DFT results

Formula; Symmetry; Method; Remark; Volume per atom [Å³ per atom]; measured
monoclinic Ga2Ag2SSe3; #5; r2SCAN; -; 23.9; -
scheelite-type barium molybdate(VI); -; r2SCAN; -; 16.7; volume 16.67 Å³/atom (298 K, diffraction)
PbCdSn2Se4; Pmmm; MS-PBEl; -; 26.8; -
monoclinic W2Ca2N5; #12; r2SCAN; -; 14.5; -
tetragonal BiZnBaSb; #139; PBEsol; -; 29.8; -
rock-salt magnesium selenide; -; MS-B86bl; -; 20.9; -
monoclinic Ga8Te5Se3; #6; rev-vdW-DF2; -; 28.7; -
KGaSe2; C2/c; HSE06; -; 31.2; -
CsCuAs; P-1; r2SCAN; -; 31.4; -
monoclinic GaAgV2; #11; vdW-DF2; -; 16.5; -
tetragonal SnMgK2Te4; #121; PBEsol; -; 32.8; -
rhombohedral SnGe3; #148; r2SCAN; -; 23.7; -
orthorhombic Mg2Pb3Se2Te3; #71; PET-MAD-S 1.6 (machine-learned potential); -; 29.5; -
VMn2Co; Fm-3m; PBEsol; doubtful; 11.3; -
orthorhombic Ni3Co3WTa; #38; r2SCAN; -; 11.6; -
orthorhombic B4AlSbP2As2; #44; LDA; -; 14.6; -